Within PBE+U, cubic Ge4 Mn3 O12 Sr1 (space group Im-3) is found to have a V/N of 10.5 Å³ per atom.
Within DFT (PBEsol), orthorhombic Ni4 O5 Zn1 (space group Immm) (ε$_{biax}$ = -0.75% in the (001) plane) is found to have a V/N of 8.9 Å³ per atom.
orthorhombic N2 O3 Ti3 (space group Cmcm) was studied in PBE0, where its computed smallest valence-to-conduction band gap at the same k-point equals 3.610 eV.
Within rev-vdW-DF2, trigonal C5 Ge1 Si6 (space group P3m1) is found to have a lattice parameter a of 3.062 Å, a lattice parameter c of 18.09 Å, a crystallographic density D$_x$ of 3.404 g/cm3, an avg. NN distance r$_{NN}$ of 1.936 Å, a minimum distance from C to its nearest neighbors of 1.879 Å and a maximum first-shell bond length around carbon of 1.910 Å.
zincite (zinc monoxide) (+2% [1-100] uniaxial strain, lateral dimensions fixed) was studied in Tersoff (force field) (remark: without LO-TO splitting), where its maximum zone-center phonon frequency (no LO-TO splitting) equals 669 cm^-1. Measurements on unstrained ZnO (P63mc) find a highest zone-centre phonon of 551.7 cm⁻¹ (single crystal, 10 K, inelastic neutron scattering).
Cs2YAgF6 (space group Fm-3m) (+4.5% biaxial strain in the (110) plane, other dimensions held) was studied in DFT (PBE), where its avg. NN distance r$_{NN}$ equals 2.470 Å, its minimum distance from Ag to its nearest neighbors equals 2.593 Å and its maximum first-shell bond length around silver equals 2.703 Å.
rhombohedral Pb1 S2 Sn1 (space group R-3m) (at the lattice parameters of PbSnSe$_2$) was studied in DFT (PBE), where its lowest zone-center optical phonon frequency (negative if imaginary) equals -91.87 cm^-1.
Within DFT (r2SCAN), ZrTaCN (space group P4/mmm) (+1.6% uniaxial strain along [001]) is found to have an average DOS within approximately ±0.2 eV of the Fermi level of 0.332 states/eV per atom, an average electron speed at the Fermi level of 8.648 10⁵ m/s, an E(ε) − E(0) of 4.610 meV/atom and a σ$_{uniaxial}$ (tensile > 0) of 8.272 GPa.
Fe3Co2Ni (space group P4/mmm) was studied in DFT (PBE), where its total magnetic moment per atom equals 2.05 μB per atom.
Within DFT (LDA), monoclinic Al7 Cu1 (space group C2/m) (ε$_{biax}$ = -1.2% in the (001) plane) is found to have a computed bandgap energy of 0.00 eV.
half-Heusler TiCoSb (space group F-43m) (-1% biaxial strain in the (111) plane) was studied in DFT (PBEsol), where its lattice parameter a equals 5.796 Å, its crystallographic density D$_x$ equals 7.799 g/cm3, its avg. NN distance r$_{NN}$ equals 2.499 Å, its minimum distance from Ti to its nearest neighbors equals 2.496 Å, its maximum first-shell bond length around titanium equals 2.550 Å and its strain along the (111) plane normal equals 0.876 %. As measured, unstrained TiCoSb (C1b half-Heusler, F-43m) has a = 5.883 Å (X-ray powder diffraction).
Within DFT (r2SCAN), monoclinic C2 Nb2 Sr1 (space group P2/m) (ε$_{biax}$ = -2% in the (001) plane) is found to have a V/N of 17.1 Å³ per atom.
Within PW91, monoclinic Ge1 Si3 (space group Pm) (ε$_{biax}$ = -3% in the (001) plane) (remark: doubtful: the gap is so narrow that the bands may be crossed or inverted) is found to have a computed bandgap energy of 0.12 eV.
Within PET-MAD-S 1.6 (machine-learned potential), orthorhombic Ag1 Mo1 (space group Cmmm) is found to have a Hill-averaged shear modulus G$_H$ of 44.01 GPa, an aggregate Young's modulus Y (VRH) of 120.6 GPa, a VRH Poisson's ratio of 0.370, a v$_L$ (polycrystal) of 4.565 km/s, a polycrystalline transverse sound velocity of 2.074 km/s and a θ$_D$^el of 273.2 K.
Within DFT (PBEsol), trigonal O8 Si1 Sn2 Ti1 (space group P3m1) (P = 1 GPa) is found to have a ΔV/V$_0$ of -1.005 %.
Within PBE+D3(BJ), HfSeTe (space group P3m1) is found to have a V/N of 26.5 Å³ per atom.